compound & symmetry & case & method & remark & calculated band-gap energy [eV] & observed \\
\hline
t-hafnium oxide & - & (001) in-plane biaxial strain of +0.75% & HSE06@PBE & - & 6.4 & unstrained HfO2 (monoclinic, P21/c): band gap 5.7 eV \\
InBN2 & P3m1 & - & GW (G0W0@PBE) & - & 1.5 & - \\
rock-salt potassium bromide & Fm-3m & under 2 GPa & HSE06 & - & 5.7 & KBr (Fm-3m) at ambient pressure: band gap 7.4 eV \\
SnScSbTe$_{4}$ & - & 2D slab & HSE06 & doubtful: the step to a band edge, which was taken from another method's bands, may not hold here & 0.7 & - \\